Calculated properties

- TaMn2 (P63/mmc): PET-OMat-S (machine-learned potential) E_form -0.27 eV atom⁻¹ [measured: formation enthalpy = -43.51 kJ/mol (C14 Laves, MgZn2-type, high-temperature direct synthesis calorimetry)]
- Co2 Cu1 (C2/m): DFT-LDA E_form 0.13 eV atom⁻¹
- In4PAs2Sb (Pm): MACE-MPA-0 (machine-learned potential) E_form -0.19 eV atom⁻¹
- Cd1 Ni2 Pb1 (P-6m2): r2SCAN meta-GGA (remark: doubtful: it includes the strain energy of another functional's geometry) E_form 0.03 eV atom⁻¹